Simulation summary

ordered Si0.5Ge0.4Sn0.1 in Imm2 was studied in GFN1-xTB (tight binding), where its average volume per atom equals 23.7 Å^3/atom.
Within PBEsol, Mo5Pt4Mn in P4/mmm (remark: doubtful) is found to have an electronic DOS in a window of about ±0.2 eV centered on the Fermi energy of 0.854 states/eV per atom.
PdAg2Cu3Sn6 in P3m1 was studied in AM05, where its reflectance R at λ = 589 nm equals 78.83 %, its real part of the complex refractive index at 589 nm equals 1.871, its extinction coefficient κ (λ = 589 nm) equals 5.207, its real part of the complex refractive index at 193 nm equals 0.827 and its extinction coefficient κ (λ = 193 nm) equals 1.912.
Ti2MnFe in P4/mmm (P4/mmm ordering, 33% unlike pairs) was studied in LDA (remark: doubtful), where its average volume per atom equals 12.1 Å^3/atom.
Measurements on AgCuO2 (P21/c) find a volume of 11.88 Å³/atom (diffraction). Within PBEsol, AgCuO2 in P21/c is found to have an average volume per atom of 11.4 Å^3/atom.
Within rVV10, NbRh2Fe in P4/mmm is found to have a lowest q = 0 optical phonon frequency ν_opt (minus sign if imaginary) of 123.0 cm-1.
Within r2SCAN+D3(BJ), MoSeTe in P1 (remark: doubtful: it includes the strain energy of another functional's geometry) is found to have a formation energy per atom of -0.45 eV atom⁻¹.
CoPt3GeSi3 in Pm (-0.8% biaxial strain in the (010) plane) was studied in TPSS, where its electronic DOS in a window of about ±0.2 eV centered on the Fermi energy equals 0.285 states/eV per atom.